crystal  space group  system  method  result  measured
monoclinic HfO₂  -  -  the Bethe-Salpeter equation (on r2SCAN's bands)  total oscillator strength of the first bright excitonic transition 1.09 per nm³; ΔE_ST 46.0 meV; f_osc (first bright exciton, optimal polarization) 3.3 per nm³; E_b^BSE (lowest singlet exciton) 0.591 eV; first bright exciton energy above S_1 0.000 meV; energy difference ΔE between the first non-dark singlet state and the lowest singlet state 0.000 meV  -
B2 AuLu  -  -  anisotropic Eliashberg theory in PBEsol  T_c obtained by solving the anisotropic Eliashberg equations 0.4 K  superconducting temperature = 0.37 K (CsCl type)
Pd₂RbSe₃  R3̄m  -  r2SCAN+rVV10  mean atomic volume 26 Å³/atom  -
CuSe  P4/nmm  -  DFT (PBEsol)  net spin moment 0.0 μ_B/atom  -
NaAlO2  Pbca  -  r2SCAN meta-GGA  enthalpy of formation -2.8 eV atom⁻¹  NaAlO2 (Pna21): formation enthalpy = -1133 kJ/mol (298 K)
Br₂Mo₄O₁₁  C2  -  r2SCAN+rVV10  theoretical band-gap energy 1.5 eV  -
AlGeSc  Cmcm  element: Ge  PBEsol, harmonic  single-axis r.m.s. vibration amplitude of germanium at 298 K calculated with the PBEsol functional 0.076 Å  -
BaN₂  P3₁21  -  rev-vdW-DF2  mean atomic volume 18 Å³/atom  BaN2 (C2/c): volume = 18.39 Å³/atom (295 K, diffraction)
F₅Rb₂Sb  Cmcm  -  r2SCAN meta-GGA  enthalpy of formation -2.8 eV atom⁻¹  -
Cs2LaAcO4  P-3m1  -  r2SCAN meta-GGA  static k value 20  -
GeSSe  Cc  temperature: 300, bands: hse06, carriers: holes, doping: 19  AMSET (r2SCAN's bands fitted to HSE06's, with spin-orbit coupling)  fraction of hole scattering due to polar phonons in the pure crystal at 300 K 84 %; inverse hole lifetime due to polar phonons in the impurity-free crystal at 300 K 122.1 per ps; S (AMSET, p = 10¹⁹ cm⁻³, T = 300 K) 397 μV K⁻¹  -
C49 Si₂Zr  -  -  r2SCAN meta-GGA  lowest zone-centre optical mode frequency 154 cm⁻¹; highest Γ-point phonon frequency without LO–TO splitting 453 cm⁻¹  -
BaP₄Pd₂  I4/mmm  -  r2SCAN+rVV10  enthalpy of formation -0.8 eV atom⁻¹  -
CuI₄LiTl₂  I4̄2m  element: Cu  PET-MAD, harmonic (on a structure that the potential relaxed and DFT didn't)  wavenumber of the lowest-lying q = 0 optical phonon computed with an ML potential (negative for an unstable mode) 21 cm⁻¹; highest Γ-point phonon frequency without LO-TO splitting (machine-learning potential) 273 cm⁻¹; lowest cell-doubling zone-boundary phonon frequency (MLIP, imaginary modes shown as negative) 20 cm⁻¹; imaginary soft-mode frequency from an ML potential (most negative value, 0 if none) 0 cm⁻¹; highest phonon wavenumber calculated with a machine-learning force field 286 cm⁻¹; average phonon frequency from a machine-learning interatomic potential 83 cm⁻¹  -
IrTaZn  Cmcm  -  PBEsol with the coupling to phonons  linear specific heat coefficient 5.65 mJ/(mol K²)  -
As2O3  Cc  -  r2SCAN+rVV10  enthalpy of formation -1.3 eV atom⁻¹  As2O3 (P21/c): formation enthalpy = -654.7 kJ/mol (298.15 K, critical compilation of thermochemical measurements)